Calculations on PtAl2 (platinum dialuminide) (Fm-3m) (on the lattice of PtIn2) with DFT-PBEsol yield a C44 of 34.84 GPa.
With SevenNet-l3i5 (machine-learned potential), we obtain for InFe3O6 (R3) a C44 of 67.42 GPa, a Voigt-Reuss-Hill Poisson ratio ν_VRH of 0.326, a polycrystalline longitudinal elastic wave velocity v_l of 6.888 km/s, a v_t (polycrystal) of 3.498 km/s and a Debye temperature (elastic) of 521.6 K.
Calculations on InPO3 (R3m) with DFT (LDA) yield a C44 of -0.36 GPa.
With SevenNet-l3i5+D3(BJ) (machine-learned potential), we obtain for SnPt2S6 (P-31m) a C44 of 10.89 GPa and a Voigt-Reuss-Hill Poisson ratio ν_VRH of 0.289.
With MACE-MPA-0 (machine-learned potential), we obtain for MgGeNSb (P3m1) a C44 of 17.85 GPa and a Voigt-Reuss-Hill Poisson ratio ν_VRH of 0.287.
Calculations on PbSnSSe (R3m) with DFT-PBE yield a C44 of 28.00 GPa, a Voigt-Reuss-Hill Poisson ratio ν_VRH of 0.259, a polycrystalline longitudinal elastic wave velocity v_l of 3.346 km/s, a v_t (polycrystal) of 1.907 km/s and a Debye temperature (elastic) of 208.4 K.
Calculations on AlSb (R-3m) (at 2 GPa) with DFT (r2SCAN) yield a C44 of 8.82 GPa.
With DFT-PBE, we obtain for LaAg (Pm-3m) a C44 of 21.71 GPa, a free-carrier plasma energy averaged over all directions of 4.854 eV, a ρ × λ (directional average) of 11.18 10⁻¹⁶ Ω m², a Voigt-Reuss-Hill Poisson ratio ν_VRH of 0.375, a polycrystalline longitudinal elastic wave velocity v_l of 3.075 km/s and a v_t (polycrystal) of 1.376 km/s. In the lab, it shows a C44 of 20.9 GPa (270 K, elastic constant measurement).
Calculations on GeSnS3Se (P3m1) (on the lattice of ZrSnS3Se) with rVV10 yield a C44 of 8.01 GPa.
Calculations on GeSi2C2Sn (P3m1) with PET-OMAD-S (machine-learned potential) yield a C44 of 59.09 GPa.
With MACE-MPA-0+D3(BJ) (machine-learned potential), we obtain for Al2TeSe (P3m1) a C44 of 10.73 GPa and a Voigt-Reuss-Hill Poisson ratio ν_VRH of 0.258.
With PET-OMat-S (machine-learned potential), we obtain for HfSiC2 (P3m1) a C44 of 13.35 GPa and a Voigt-Reuss-Hill Poisson ratio ν_VRH of 0.371.